Calculated properties

Sr2InSbO6 (P4/mmm) by PBEsol -> G_Hill 64.91 GPa, E_VRH 169.1 GPa, c11 295.8 GPa, c12 79.22 GPa, c13 69.39 GPa, c33 261.0 GPa
HfRu2MoO8 (P2/m) by SevenNet-l3i5 (machine-learned potential) -> G_Hill 65.43 GPa, E_VRH 176.8 GPa
trigonal Te (P3121) by PBE -> G_Hill 15.26 GPa, E_VRH 37.00 GPa, c11 29.96 GPa, c12 7.07 GPa, c13 20.33 GPa; vs measured: shear modulus 16 GPa (trigonal), Young's modulus 41 GPa, C11 34.4 GPa (trigonal, single crystal, 298 K), C12 8.6 GPa (trigonal, single crystal, constant electric field), C13 25 GPa (trigonal, adiabatic)
HfW5N6 (C2/m) by PET-OMat-S (machine-learned potential) -> G_Hill 114.8 GPa, E_VRH 298.2 GPa, polycrystalline Poisson's ratio ν (Hill average) 0.299, isotropic aggregate VP 5.216 km/s, transverse sound velocity vt of the polycrystalline aggregate 2.792 km/s, Debye temperature derived from elastic moduli 416.1 K
W2Ni (Fm-3m) by EAM (force field) -> G_Hill 40.31 GPa, E_VRH 113.1 GPa, c11 252.5 GPa, c12 165.0 GPa, c44 38.16 GPa, polycrystalline Poisson's ratio ν (Hill average) 0.403
NaAs (P212121) by PET-OMat-S (machine-learned potential) -> G_Hill 7.80 GPa, E_VRH 20.98 GPa, polycrystalline Poisson's ratio ν (Hill average) 0.344, isotropic aggregate VP 3.174 km/s, transverse sound velocity vt of the polycrystalline aggregate 1.547 km/s, Debye temperature derived from elastic moduli 177.1 K
wurtzite CdSe (P63mc) by PET-OMAD-S (machine-learned potential) -> G_Hill 14.21 GPa, E_VRH 39.02 GPa, c11 70.71 GPa, c12 44.68 GPa, c13 37.22 GPa, c33 82.03 GPa; vs measured: shear modulus 15 GPa (polycrystal, 298 K), Young's modulus 50 GPa, C11 74.1 GPa (hexagonal, single crystal, 298 K), C12 46.1 GPa, C13 38.9 GPa (hexagonal, single crystal, 298 K), C33 83.6 GPa (single crystal, 298 K)
tantalum arsenide (I41md) by PET-OMAD-S (machine-learned potential) -> G_Hill 91.54 GPa, E_VRH 234.6 GPa, c11 288.5 GPa, c12 156.4 GPa, c13 126.9 GPa, c33 231.9 GPa
AuCu3-type ThSn3 (Pm-3m) by PET-MAD-S 1.6 (machine-learned potential) -> G_Hill 21.02 GPa, E_VRH 57.83 GPa, c11 90.50 GPa, c12 71.03 GPa, c44 34.97 GPa, polycrystalline Poisson's ratio ν (Hill average) 0.376
Mg6SeTe5 (P3m1) by MACE-MPA-0 (machine-learned potential) -> G_Hill 12.70 GPa, E_VRH 34.33 GPa, c11 59.26 GPa, c12 30.14 GPa, c13 26.09 GPa, c33 64.52 GPa
Pb3C2Ge (P3m1) by PET-OMat-S (machine-learned potential) -> G_Hill 18.45 GPa, E_VRH 49.60 GPa, c11 78.09 GPa, c12 30.87 GPa, c13 46.25 GPa, c33 76.88 GPa
ordered GaP0.5As0.5 (P3m1) by SevenNet-0 (machine-learned potential) -> G_Hill 28.81 GPa, E_VRH 75.52 GPa, c11 105.4 GPa, c12 46.83 GPa, c13 44.02 GPa, c33 117.5 GPa
Mg2Cd3Co3O8 (Pm) by SevenNet-l3i5 (machine-learned potential) (remark: not the ground state) -> G_Hill 24.50 GPa, E_VRH 67.77 GPa, polycrystalline Poisson's ratio ν (Hill average) 0.383, isotropic aggregate VP 5.025 km/s, transverse sound velocity vt of the polycrystalline aggregate 2.187 km/s, Debye temperature derived from elastic moduli 305.2 K
ZrTa (Cmmm) by EAM (force field) -> G_Hill 52.24 GPa, E_VRH 140.2 GPa, energy relative to the P-3m1 phase -111.1 meV atom⁻¹, polycrystalline Poisson's ratio ν (Hill average) 0.342, isotropic aggregate VP 4.417 km/s, transverse sound velocity vt of the polycrystalline aggregate 2.164 km/s
Mo2Pt4NiSi5 (Pm) by PET-OMat-S (machine-learned potential) -> G_Hill 70.81 GPa, E_VRH 187.9 GPa, polycrystalline Poisson's ratio ν (Hill average) 0.327, isotropic aggregate VP 5.022 km/s, transverse sound velocity vt of the polycrystalline aggregate 2.549 km/s, Debye temperature derived from elastic moduli 345.9 K
InGa2Sb3 (P63mc) by PBE -> G_Hill 23.09 GPa, E_VRH 58.34 GPa, c11 72.80 GPa, c12 27.73 GPa, c13 19.77 GPa, c33 89.57 GPa